First-principles data

* trigonal S (P3$_2$21), +3% uniaxial deformation along [1-100], cell otherwise fixed: PBE computed bandgap 1.8 eV; vs expt.: unstrained S (Fddd): band gap 2.6 eV (300 K)
* InGa3O6 (R32): HSE06@PBE computed bandgap 3.4 eV; vs expt.: (In0.25Ga0.75)2O3 (alloy): band gap 4.55 eV (PLD film)
* CuPt-ordered Ga2PAs (R3m), +2% biaxial strain in the (0001) plane: GW (G0W0 from PBE) computed bandgap 1.4 eV; vs expt.: unstrained Ga2PAs (alloy, F-43m): band gap 2.0 eV (300 K)
* tetragonal ZrPbO$_2$I$_2$ (P4mm): LDA computed bandgap 0.9 eV
* AuCdSb (F-43m), +2.4% uniaxial strain along [001]: PBE computed bandgap 0.0 eV
* LiScHf2O6 (Pmm2): PBEsol computed bandgap 3.4 eV
* Ba2CaWO6 (I4/m): HSE06@PBE computed bandgap 4.7 eV; vs expt.: optical gap 3.6 eV (at room temperature, from the onset of optical absorption)
* rhombohedral TiPbO$_3$ (R3m), uniaxial strain ∥ [0001]: -2%: GW (G0W0 from PBE) computed bandgap 3.5 eV
* FeCoNi2B4 (Pmm2), +4.5% shear strain between [100] and [010]: rSCAN computed bandgap 0.0 eV
* W2Se3Te (P-6m2), P3m1 order with 15% unlike pairs: optB86b-vdW computed bandgap 0.6 eV
* Mg4TeSe3 (P-43m): HSE06@PBE computed bandgap 3.0 eV
* tetragonal Tl$_2$V$_3$Sc$_3$C$_2$ (P-4m2), biaxial ε$_∥$ = +1%, (110) plane: r²SCAN computed bandgap 0.0 eV
* monoclinic Na$_2$CO$_3$ (C2/m): HSE06@PBE computed bandgap 6.0 eV
* tetragonal ordered MgSn$_{0.5}$Si$_{0.5}$N$_2$ (I-4), biaxial ε$_∥$ = +1.5%, (001) plane: PBE+D3 computed bandgap 2.3 eV
* orthorhombic ordered Li$_2$Ge$_{0.5}$Si$_{0.5}$P$_2$ (Amm2): PBE computed bandgap 0.0 eV
* monoclinic Ga$_2$AlScO$_6$ (Cm): r²SCAN computed bandgap 3.8 eV
* monoclinic ordered K$_{0.5}$Na$_{0.5}$Co$_2$Se$_2$ (C2/m): PBEsol computed bandgap 0.0 eV
* trigonal ordered Cd$_{0.5}$Hg$_{0.5}$Te (P3m1): HSE06 computed bandgap 0.3 eV
* Ba2ZrTiO6 (P4/mmm): PBE computed bandgap 1.9 eV; vs expt.: Ba2ZrTiO6 (alloy, Pm-3m): band gap 3.3 eV (diffuse reflectance)
* hexagonal In$_3$Co$_6$LiSb$_3$ (P-6m2): PBEsol+SOC computed bandgap 0.0 eV
* MnTe (P63/mmc): HSE06 computed bandgap 0.0 eV; vs expt.: MnTe (NiAs type, P63/mmc): optical gap 1.3 eV (approximate value)
* tetragonal ordered Zn$_{0.5}$Hg$_{0.5}$S (P-4m2), uniaxial strain ∥ [100]: +0.75%: GW (G0W0 from PBE) computed bandgap 1.1 eV
* Bi3AlO6 (R3), +3% biaxial strain in the (0001) plane: PBE computed bandgap 2.1 eV
* orthorhombic NiCoFe (Imm2), uniaxial strain ∥ [100]: -2%: PBEsol computed bandgap 0.0 eV